DFT results

* (010) Ga2InP2As surface (Cm, #8), 8.0 Å film: HSE06@PBE valence band maximum below the vacuum level 5.6 eV
* magnesium cadmium sulfide MgCdS2 (R-3m, #166), (11-20)-oriented surface, 11.4 Å film: HSE06@PBE calculated E_gap 1.8 eV
* GeS2 (P42/nmc, #137): r2SCAN+D3(BJ) volume per atom 22 Å^3/atom; vs expt.: GeS2 (I-42d): volume 22.88 Å³/atom (diffraction)
* zirconium nickel germanide ZrNiGe2 (Pmn21, #31), (100)-oriented surface, 7.8 Å film: vdW-DF-cx (remark: doubtful: it includes the strain energy of another functional's geometry) surface energy σ 1.6 J/m²
* (11-20) AlGaNAs surface (P3m1, #156), 7.2 Å film: PET-OMAD-S (machine-learned potential) surface energy σ 0.2 J/m²
* yttrium nickel bismuth antimonide Y2Ni2BiSb (R3m, #160): r²SCAN (remark: doubtful: it includes the strain energy of another functional's geometry) E_form -0.9 eV atom⁻¹
* Mg2SSe (C2/m), neutral S vacancy, under -2.4% of biaxial strain in the (11-20) plane ({110} on the underlying cubic axes), 72-atom cell: GGA-PBEsol average outward relaxation of the first-neighbor shell around the defect -0.079 Å, greatest distance moved by any host atom 0.129 Å
* ruthenium platinum oxide RuPtO4 (Cmmm, #65): GGA-PBE a 6.445 Å, b 6.450 Å, c lattice constant 3.168 Å, calculated density 9.084 g/cm^3, avg. NN distance r_NN 1.977 Å, shortest nearest-neighbor distance 1.953 Å
* silver oxide AgO (P21/c, #14), (001)-oriented surface, 5.4 Å film: r²SCAN electron work function 6.1 eV
* bcc Ba: GGA-PBE volume per atom 63 Å^3/atom; vs expt.: volume 63.44 Å³/atom (300 K, diffraction)
* NbTaLiNaO6 (R3, #146): RPBE (remark: doubtful: the cells may differ in a second way, such as a distortion that only some of them made, so their differences needn't come from the stated change) mixing energy relative to NaLiNb2O6 and NaLiTa2O6 in the R3 structure 5.309 meV/atom
* tin silicide SnSi7 (P-43m, #215): GGA-PBEsol volume per atom 22 Å^3/atom